HSE06 run on MgBeSe2 (I-42d), (110) surface, 10.0 Å film finished: computed bandgap = 3.77 eV
SevenNet-l3i5 (machine-learned potential) run on CsKO8Cl2 (R-3m) finished: ΔEf = -0.64 eV atom⁻¹
PBEsol run on Sc3Ir2Ga4 (C2/m) finished: volume per atom = 16.7 A^3/atom
BEEF-vdW run on CaP2N4 (Cc), neutral Ca vacancy, 28-site supercell (remark: doubtful) finished: M_tot per cell = 0.439 μ_B, maximum site-projected spin moment = 0.152 μ_B
PBEsol+SOC run on Fe2Ni3Cu (P4/mmm) finished: total magnetic moment per atom = 1.12 μ_B/atom
HSEsol run on AlB2-type magnesium diboride (P6/mmm) finished: computed bandgap = 0.00 eV [experiment: band gap = 0 eV (a metal, no gap)]
PBEsol run on Zr4Pd2Bi5Sb (Fmm2) finished: ΔEf = -0.42 eV atom⁻¹
r²SCAN+rVV10 run on Nb3Ge2 (P4/mbm), neutral Nb vacancy (4-fold site), 30-site supercell, μ_Ge at the Ge-rich limit (remark: doubtful: it includes the strain energy of another functional's geometry) finished: formation energy E_f = 1.12 eV
LDA run on Na2ScSbTe4 (P2/m), Pb substituting for Sb, 1 in 4 (remark: doubtful: it includes the strain energy of another functional's geometry) finished: ΔE_sub = 0.02 eV
LDA run on Sb4STe5, neutral Sb-on-Te antisite (site 2 of 3) in a sheet, 40-atom cell, from the pure elements (remark: doubtful: it includes the strain energy of another functional's geometry) finished: formation energy E_f = 0.81 eV
PBEsol run on LuAlF6 (Fm-3m) finished: electron effective mass = 0.58 m0
PBEsol run on CsFeGaF6 (P312), neutral Ga self-interstitial, pure-element reservoirs, 27-atom supercell finished: formation energy E_f = 2.52 eV
PBEsol run on monoclinic wolframite-type CuWO4 (P2/c), (001) surface, 7.5 Å film (remark: not the ground state) finished: near-Fermi-level density of states (DOS, window half-width ≈ 0.2 eV) = 0.189 states/eV per atom, spin polarization near EF = 1.16 %, maximum site-projected spin moment = 0.557 μ_B
r²SCAN run on La2Ni3Pd2Au2 (Fmm2) finished: near-Fermi-level density of states (DOS, window half-width ≈ 0.4 eV) = 0.596 states/eV per atom
WC run on Mg2CdHgTe4 (I-4), As dopant on a Te site, 1 of 16 replaced (remark: doubtful) finished: M_tot per cell = 0.235 μ_B, maximum site-projected spin moment = 0.071 μ_B
PBEsol run on La2Ag3CuSn4 (P-4m2), neutral Ag-on-Sn antisite defect (site 2 of 3), pure-element reservoirs, 30-atom supercell finished: formation energy E_f = 0.47 eV